DFT results

We ran DFT-LDA on bcc vanadium (+2% equibiaxial strain in (111)) and found that its atomic volume is 12.5 Å³ per atom. When unstrained V (Im-3m) is measured, the volume is 13.88 Å³/atom (diffraction).

When LaYAgAl (P4mm, #99) is calculated with HSE, the calculated bandgap is 0.00 eV.

When Ga5NAs3P (R3m, #160) is calculated with PET-OMat-S (machine-learned potential), the elastic stiffness coefficient c44 is 35.80 GPa, the isotropic Poisson ratio (VRH) is 0.277, the calculated Vickers hardness (empirical relation) is 5.491 GPa, the longitudinal sound velocity v_l (polycrystalline) is 4.880 km/s, the polycrystalline transverse sound velocity is 2.709 km/s and the Debye temperature from elastic constants is 327.1 K.

We ran DFT-LDA on SeO2 (selenium dioxide) (P212121, #19) (shear strain of +2.4% between the [100] and [001] directions) and found that its calculated direct band gap is 3.361 eV.

We ran GGA-PBEsol on MnFe3 (P2/m, #10) and found that its density of states within about 0.2 eV of the Fermi energy is 1.077 states/eV per atom, its Fermi velocity averaged over the Fermi surface is 2.754 10⁵ m/s, its spin polarization ratio near the Fermi energy is 42.96 % and its highest spin moment of any atom is 2.089 μ_B.

We ran MS1 on V4AlSn (I422, #97) and found that its atomic volume is 15.6 Å³ per atom.

When ordered In0.5Ga0.5Sb (P3m1, #156) is calculated with DFT-LDA, the lowest zone-centre optic mode frequency (negative when imaginary) is 33.15 cm⁻¹.

When Sn2PtS3Se3 (P3m1, #156) (+1% uniaxial strain parallel to [1-100]) is calculated with HSE06+D3, the average strain perpendicular to the loading direction is -0.334 %.

When SrAl2SnO6 (P-3m1, #164) is calculated with vdW-DF3-opt2 (remark: doubtful), the directionally averaged hole effective mass (harmonic mean) is 3.697 m₀.

When MnAl6 (Cmcm) (-0.75% uniaxial strain along [001]) is calculated with GGA-PBEsol, the atomic volume is 15.0 Å³ per atom.

We ran HSE on NaRb2Ag3BiSb (R3m, #160) and found that its calculated bandgap is 1.43 eV.

When C6N6S3 (P21) (at 2 GPa) is calculated with MS0, the directionally averaged hole effective mass (harmonic mean) is 2.670 m₀.